DFT results

At the r2SCAN meta-GGA level, LuAgSn (P-62m) shows an a of 7.274 Å and a c of 4.423 Å. In the lab, it shows a = 7.238, c = 4.425 Å (polycrystal, X-ray diffraction).
At the r2SCAN+rVV10 level, a 6-atom Mn cluster on α-cristobalite SiO2(101) with 4.9 single silanols per nm² (lowest heaped or upright form) (remark: may include a change of the surface itself; its magnetic state differs between methods) shows a d<sub>min</sub>(Mn-Mn) in the cluster of 2.55 Å, a shortest bond length to surface O of 2.12 Å, a Bader charge transfer from the cluster to the support (positive when the cluster loses electrons) of 0.16 e, a cluster-projected net spin moment, Hirshfeld scheme of 16.0 μB and an E<sub>adh</sub>, frozen free-cluster reference (positive = bound) of 1.50 eV.
At the r2SCAN on r2SCAN+rVV10 geometries level, intact adsorbed GaMe3 on clean Si(100)-p(2×2) surface with asymmetric dimers (surface coverage 0.85 nm⁻²) (remark: at best metastable, as a reacted form is lower) shows a change in the vacuum energy level from the adsorbate-free to the adsorbate-covered surface of 0.37 eV.
At the PBE0-D3(BJ)//ωB97X-D3(BJ) level, the gas-phase dissociative electron attachment e⁻ + MoCl4(OtBu) → MoCl3(OtBu) + Cl⁻ (remark: not checked against measurements) shows a 0 K thermochemical threshold energy of -1.11 eV.
According to ωB97M-V/SMD//B3LYP-D4, the third intermediate in the aqueous cleavage of the Si-N bond of SiH2(NH2)-NHSiH3 (a cluster model of hydrogen-rich nitride or polysilazane) by water (3 further explicit waters, in pure water, associative path; at this point: adduct) has a Si-N Wiberg bond order (bond to the leaving group) of 0.36, a net atomic charge of the silicon centre from intrinsic atomic orbitals of 1.26 e, an IAO-derived partial atomic charge on the N being displaced of -0.94 e and a Si-O WBO (newly formed bond) of 0.90.
At the HSE06 on r2SCAN geometries level, a Zn atom (bonded to 4 O; to 3 O without the defect; 2.64 Å from the defect) at an O vacancy (charge +2; the missing O was bonded to 2 In and 1 Zn; nearest metals In at 2.5 Å, In at 2.5 Å, Zn at 2.6 Å, Ga at 2.7 Å and Ga at 3.4 Å) in amorphous InGaZnO_x (In/Ga/Zn molar ratio 2/1/1) (remark: such values missed their lab check; a learned potential made the glass) shows a zinc-67 quadrupolar coupling C_Q of 22.9 MHz.
According to PBE0-D3(BJ)//ωB97X-D3(BJ), the gas-phase dissociative ionization e⁻ + WF5(OiPr) → WF5 + OiPr⁺ (rearranged) + 2 e⁻ (remark: not checked against measurements) has a 0 K thermochemical threshold energy of 9.59 eV.
At the LAK on r2SCAN geometries level, B-substituted 4H-SiC (P63mc, 2.78% of Si atoms replaced, dopant density 1.3×10²¹ cm⁻³) (neutral dopants periodically arranged on hexagonal sites (4 C neighbors, symmetry 3m), undoped lattice constants from r2SCAN, SOC omitted) (remark: not checked against measurements; another form is close in energy, and other methods may prefer it) shows a change in energy on doping of the lowest level arising from the conduction band edge splitting of 0.087 eV, a spectral weight of the lowest sublevel of the split CBM of 87 %, an energy of the second-lowest split conduction-band-edge level in the doped crystal relative to the undoped edge of 0.285 eV and a spectral weight of the second-lowest level formed by splitting of the conduction band edge E<sub>c</sub> of 12 %.
According to PBE0-D3(BJ)/SMD//B3LYP-D4, the aqueous reaction H2O2 + H14OSi9 (SMILES O[Si]12[SiH2][SiH]3[SiH2][SiH]([SiH2][SiH]1[SiH2]3)[SiH2]2) → H2O + H14O2Si9 (SMILES O[Si]12O[SiH2][SiH]3[SiH2][SiH]([SiH2][SiH]1[SiH2]3)[SiH2]2) (undissociated solutes at 1 mol L⁻¹ in pure water, no explicit solvent molecules) (remark: checked against only a few measurements) has a reaction Gibbs energy Δ<sub>r</sub>G at 25 °C of -481.7 kJ mol⁻¹.
At the ωB97M-V//ωB97X-D3(BJ) level, removal of one neutral fluorine atom from gaseous InF(OH)<sub>2</sub>⁻ to leave In(OH)<sub>2</sub>⁻ (remark: not checked against measurements) shows a dissociation energy at 0 K of 3.84 eV.
At the r2SCAN+rVV10 level, a freestanding Hf<sub>0.5</sub>Zr<sub>0.5</sub>O<sub>2</sub> membrane with (111) faces and 2 cation layers, derived from the monoclinic P21/c polymorph (alternating Hf and Zr planes, 4 H<sub>2</sub>O adsorbed per 49 Å² cell on each surface) (remark: not checked against measurements) shows a surface stress along the 7.29 Å cell edge (tensile positive) of 1.31 N/m, a surface stress σ<sub>s</sub> perpendicular to the 7.29 Å cell vector (negative if compressive) of -0.44 N/m and a magnitude of the surface shear stress along the 7.29 Å cell edge of 0.32 N/m.
According to scalar-relativistic LDA, an isolated Ne⁰–Bi⁰ atom pair (lowest electronic state found, relative to the separated-atom limit) (remark: not checked against measurements; lacks spin-orbit coupling, which matters here) has an interatomic potential at 2.6 Å of 0.255 eV, an interatomic potential at 2.8 Å of 0.099 eV, an interatomic potential at 3 Å of 0.023 eV, an interatomic potential at 3.25 Å of -0.015 eV and an interatomic potential at 3.5 Å of -0.025 eV.
According to TASK on r2SCAN geometries, tellurium-doped InAs (F-43m) with a dopant concentration of 2.8×10²⁰ atoms/cm³ (1.56% of the arsenic replaced) (periodic impurity array (q = 0), undoped r2SCAN+rVV10 latt. params., w/o SOC) (remark: the same calculation in HSE06 missed its lab check) has a computed host band gap change from the same number of free electrons alone (jellium countercharge, no dopant atoms) of -0.011 eV.
At the r2SCAN meta-GGA level, N replacing Sb in aluminum antimonide (AlSb) (charge-neutral) shows a distance of the nitrogen atom from its nominal lattice position of 0.00 Å.
According to DFT (PBEsol), the tetragonal polymorph of ZrO<sub>2</sub> (P42/nmc) with cerium replacing 6.25% of the host cations (epitaxially strained to the (111) plane of the polar phase at 0% biaxial strain, in its own lowest-energy orientation, single Zr<sub>30</sub>Ce<sub>2</sub>O<sub>64</sub> SQS) (remark: the same calculation in r2SCAN+rVV10 missed its lab check) has a direction-averaged clamped-strain static permittivity of 50.5, a clamped out-of-plane static dielectric constant, with the fourfold axis tilted about 55° from the normal of 50.1, an ε<sub>min</sub>^S (static, smallest principal value) of 20.9, an intermediate principal clamped static permittivity ε^S of 63.8 and an ε<sub>max</sub>^S (static, largest principal value) of 66.8.
At the TASK on r2SCAN+rVV10 geometries level, a shorted capacitor of monoclinic (P21/c) ZrO2 (001) between Si-ended CoSi2(001) electrodes (8 cation planes thick, clamped to the polar phase's lattice, twofold axis a along the polar phase's long axis, fluorite-type CoSi2 strained to fit the film, abrupt single-domain model) (remark: not checked against measurements) shows an out-of-plane electric field strength in the film of 0.0 MV/cm.
According to r2SCAN+rVV10//rev-vdW-DF2, the step in which adsorbed MoO<sub>2</sub>Cl<sub>2</sub> and adsorbed SiH<sub>3</sub> react to give adsorbed MoO<sub>2</sub>Cl and adsorbed SiH<sub>3</sub>Cl on Si-terminated tetragonal MoSi<sub>2</sub>(112) (remark: the same calculation in rev-vdW-DF2 missed its lab check; only an estimate, as no saddle converged) has an activation barrier from reactants adsorbed at infinite separation of 3.51 eV.
At the B2GP-PLYP-D3(BJ)//ωB97X-D3(BJ) level, the gas-phase dissociation TiS → Ti + S (remark: not checked against measurements; a ground state's spin is unsure) shows a bond strength (BDE, 0 K) of 4.51 eV.
According to harmonic transition-state theory on r2SCAN+rVV10//rev-vdW-DF2, SiCl(CH3)2(a) → SiClCH3(a) + CH3(a) on the nickel (111) surface (remark: the same calculation in rev-vdW-DF2 missed its lab check on barriers) has a log₁₀ of the forward rate constant k<sub>f</sub> (s⁻¹) at 200 °C of 7.2, a log₁₀ of the forward rate constant k<sub>f</sub> (s⁻¹) at 300 °C of 8.1, a log₁₀ of the forward rate constant k<sub>f</sub> (s⁻¹) at 400 °C of 8.7 and a log10 of the backward rate constant in site⁻¹ s⁻¹ at 300 °C and unit coverages of 6.8.
According to HSE06 + Boltzmann transport with a constant relaxation time, B19 MoRh (geometry optimized at the r²SCAN level, axis convention b < a < c) (remark: the same calculation in r2SCAN missed its lab check on Hall coefficients for a constant mean free path; the lattice has imaginary phonons at 295 K in one or more functionals) has a low-field Hall coefficient R<sub>0</sub> for H ∥ a at T = 295 K of 1.73 ×10⁻¹⁰ m³/C, an initial slope dρ_H/dB of the ordinary Hall resistivity for B ∥ b at 295 K (negative if electron-like) of 2.36 ×10⁻¹⁰ m³/C, a R<sub>H</sub> (ordinary, B → 0, B ∥ c, T = 295 K, negative if electron-like) of 0.870 ×10⁻¹⁰ m³/C and a directional mean of the ordinary Hall coefficient for ω<sub>cτ</sub> ≪ 1 at 295 K (R<sub>H</sub> < 0 for electrons) of 1.65 ×10⁻¹⁰ m³/C.
According to PBE0-D3(BJ)//ωB97X-D3(BJ), the gas-phase dissociative electron attachment e⁻ + GaMeBr → GaBr + CH3⁻ (remark: not checked against measurements) has a 0 K thermochemical threshold energy of 1.00 eV.
According to detailed balance with unit sticking on r2SCAN+rVV10//rev-vdW-DF2, CH<sub>2</sub>CCH<sub>2</sub> on the Si-terminated (111) surface of NiSi<sub>2</sub> (remark: the same calculation in rev-vdW-DF2 missed its lab check on binding energies) has a log10 of the desorption rate constant in s⁻¹ at 200 °C of -5.7, a log10 of the desorption rate constant in s⁻¹ at 300 °C of -1.5 and a log10 of the desorption rate constant in s⁻¹ at 400 °C of 1.4.
According to PBE0-D3(BJ)//ωB97X-D3(BJ), the gas-phase dissociation GaMe(NH2) → Ga(NH2) + CH3 (remark: not checked against measurements) has a bond strength (BDE, 0 K) of 1.15 eV.
At the PBEsol + transition-state theory with r2SCAN vibrations level, Al–vacancy pair on the Ca sublattice in cubic Al-Ca compound Al<sub>2</sub>Ca (Fd-3m) (remark: the same calculation in r2SCAN missed its lab check on diffusion in compounds) shows a log₁₀ of the defect's own diffusivity (cm²/s, not multiplied by defect concentration) at 300 °C of -11.9.
At the r2SCAN ΔSCF on r2SCAN+rVV10 geometries level, an O atom (bonded to H and C; donating an H bond to O) of intact adsorbed tBuCOOH on half-monolayer (2×1) phase of O in triply coordinated sites on Mo(110) (surface coverage 0.89 nm⁻²) (remark: its lab check passed, but had no case like this) shows an O 1s core-level binding energy (CLBE, Fermi-level reference, aligned to one measured peak) of 533.23 eV.
At the a collision-limit estimate on PBE0-D3(BJ) level, the gas-phase reaction SiH3(OSiMe3) → SiH3 + OSiMe3 (remark: not checked against measurements) shows an upper limit of log10 k∞ (k∞ in s⁻¹) at 200 °C of -37.7, an upper limit of log10 k∞ (k∞ in s⁻¹) at 300 °C of -27.8 and an upper limit of log10 k∞ (k∞ in s⁻¹) at 400 °C of -20.9.
According to HSE06 hybrid DFT, F replacing O complexed with N replacing O in monoclinic HfO<sub>2</sub> (P2<sub>1</sub>/c) (charge +1, spin 1/2, on the O site with 3 Hf at a mean 2.08 Å and the O site with 3 Hf at a mean 2.08 Å, about C1 symmetry, nucleus: Hf with 6 O at 2.03 to 2.24 Å and 1 N at 2.18 Å, 2.18 Å from the atom with the most spin) (remark: this charge is never the stable one; the isotropic part lacks core polarization) has an isotropic hyperfine coupling constant of ¹⁷⁷Hf of -19.3 MHz and a dipolar ¹⁷⁷Hf hyperfine coupling constant T (A∥ = a<sub>iso</sub> + 2T) of -0.55 MHz.
At the optB88-vdW//rev-vdW-DF2 level, the reaction AlFI2* → AlFI* + I* on Al-terminated γ-TiAl(110) (remark: the same calculation in rev-vdW-DF2 missed its lab check) shows a forward barrier E<sub>a</sub>,fwd, referenced to the adsorbed reactant of 0.16 eV and an apparent activation energy relative to the gas-phase reactant of -2.19 eV.
According to r2SCAN+rVV10, polar orthorhombic (Pca21) Hf0.5Zr0.5O2 with Gd on 6.25% of the cation sites and compensating vacancies on 1.56% of the O sites ((001) film at +3% biaxial strain, one quasi-random Hf15Zr15Gd2O63 cell) (remark: not checked against measurements) has a direction-averaged clamped-strain static permittivity of 27.2, a low-frequency dielectric constant along the growth direction at constant strain of 28.8, a tr(ε<sub>∞</sub>)/3 of 4.81, a static relative permittivity ε<sub>r</sub> along the long axis a at constant strain of 21.4, a b-axis static k value at fixed strain of 31.4 and a κ along the polar axis c (static, fixed strain) of 28.8.
At the r2SCAN meta-GGA level, tetragonal Au-Be compound Au<sub>2</sub>Be (I4/mmm) (remark: not checked against measurements) shows an aa component of the squared intraband plasma frequency, (ħω_p,aa)² of 73.8 eV² and a squared Drude plasma frequency (ħω_p)² along c of 78.1 eV².
At the ωB97M-V//ωB97X-D3(BJ) level, the gas-phase dissociation PdCp(NH2)⁻ (rearranged) → Pd(NH2) + Cp⁻ (remark: not checked against measurements) shows a dissociation energy at 0 K of 1.97 eV.
At the DD-r2SCAN level, Pd replacing Si in 4H-SiC (global-minimum configuration found for each charge state) (remark: not checked against measurements) shows a lowest eigenvalue of the elastic dipole tensor in charge state 0 (positive for lattice expansion) of 4.1 eV, an intermediate eigenvalue of the elastic dipole tensor in charge state 0 (positive for lattice expansion) of 11.7 eV and an elastic dipole tensor, max. principal value (q = 0, > 0 for expansion) of 12.4 eV.